We ran r²SCAN on Mg6TiS8 (space group Fm-3m) and found that its cell volume per atom is 18.4 Å³/atom.
We ran AM05 on LiScRhSb (space group F-43m) and found that its cell volume per atom is 16.1 Å³/atom.
We ran PET-OMAD-S (machine-learned potential) on Pd2Si (space group P63/mmc) (at 15 GPa) and found that its cell volume per atom is 12.9 Å³/atom. Experiment gives Pd2Si (P-62m) at ambient pressure a volume of 13.94 Å³/atom (diffraction).
We ran HSE06 on NaBrF2 (space group R-3m) (pressure: 5 GPa) and found that its cell volume per atom is 16.1 Å³/atom.
We ran vdW-DF2 on BiPOS2 (space group P4/nmm) (pressure: 2 GPa) and found that its cell volume per atom is 19.9 Å³/atom.
When Co2Ag2Cu (space group R3m) is calculated with EAM (force field), the cell volume per atom is 13.9 Å³/atom.
We ran rev-vdW-DF2 on Si2C3 (space group R3m) (pressure: 2 GPa) and found that its cell volume per atom is 9.7 Å³/atom.
When CoAl5 (space group P4/mmm) is calculated with PET-OMat-S (machine-learned potential), the cell volume per atom is 14.8 Å³/atom.
We ran GGA-PBEsol on In4B2N3As3 (space group P3m1) and found that its cell volume per atom is 16.6 Å³/atom.
When CuInSe2 (space group R-3m) is calculated with GGA-PBEsol, the cell volume per atom is 19.6 Å³/atom. Experimentally, CuInSe2 (I-42d) has a volume of 24.24 Å³/atom (diffraction).
When purple gold (AuAl2) ((111) plane strained biaxially by -2%) is calculated with SCAN, the cell volume per atom is 17.3 Å³/atom. Measurements on unstrained AuAl2 (Fm-3m) find a volume of 18.00 Å³/atom (diffraction).
We ran r²SCAN on Cu2SiSe3 (space group Cmc2_1) and found that its cell volume per atom is 20.7 Å³/atom.
When HfSnPtSe6 (space group R3) (pressure: 1 GPa) is calculated with r²SCAN+D3(BJ), the cell volume per atom is 24.0 Å³/atom.
When TaPdHg2 (space group P4/mmm) is calculated with GGA-PBEsol, the cell volume per atom is 18.1 Å³/atom.
When YAgGa (space group C2/m) is calculated with PET-OMAD-S (machine-learned potential), the cell volume per atom is 20.3 Å³/atom.
We ran GGA-PBEsol on Fe2Co5Zn (space group I4/mmm) and found that its cell volume per atom is 11.0 Å³/atom.